Computed values

At the PET-MAD-S 1.6 (machine-learned potential) level, Mg2AgZn3 [R-3m] shows a V/N of 16.6 Å³ per atom.
As measured, SnSe2 (P-3m1) has a volume of 25.64 Å³/atom (diffraction). According to PBEsol+D3(BJ), SnSe2 [P-4m2] has a V/N of 27.4 Å³ per atom.
At the DFT (PBEsol) level, ordered Ga1.5Al1.5BP4 [R3m, rhombohedral] shows a V/N of 18.1 Å³ per atom.
According to rSCAN, Y2AgSi [Fm-3m] has a V/N of 22.5 Å³ per atom.